Calculated properties

Calculations on MgHfPt2Sb2 (I-42d) with r²SCAN yield a V/N of 21 Å3/atom.
With r²SCAN, we obtain for cubic V6GaNi (Pm-3) a V/N of 13 Å3/atom.
With rigid-ion Morse (force field), we obtain for orthorhombic Ge2TiSiO8 (Pmmm) a V/N of 9 Å3/atom.
With EAM (force field), we obtain for hexagonal Ta2PtAl3 (P6_3/mmc) (remark: doubtful: it relaxed to a cell whose proportions differ from the given one's by over 8%) a V/N of 17 Å3/atom.
With PET-MAD-S 1.6 (machine-learned potential), we obtain for tetragonal Ca2BeN2 (I4/mmm) a V/N of 14 Å3/atom.
Calculations on Rh (metallic rhodium) with r²SCAN yield a V/N of 14 Å3/atom. In the lab, it shows a volume of 13.75 Å³/atom (diffraction).
With vdW-DF2, we obtain for CaPb2O2Cl2 (C2/m) a V/N of 25 Å3/atom.
With HSE06, we obtain for In2BiSe (C2/m) a V/N of 28 Å3/atom.
With PET-MAD-S 1.6 (machine-learned potential), we obtain for orthorhombic Sc8SnGe3N2 (Amm2) a V/N of 19 Å3/atom.
Calculations on orthorhombic Au3Cu (Cmmm) with PET-OMat-S (machine-learned potential) yield a V/N of 16 Å3/atom. Experimentally, Au3Cu (Pm-3m) has a volume of 15.58 Å³/atom (diffraction).
Calculations on orthorhombic CrMo3C2 (Fmm2) with r²SCAN yield a V/N of 11 Å3/atom.
With r²SCAN, we obtain for orthorhombic HfZrCu3 (Cmcm) a V/N of 16 Å3/atom.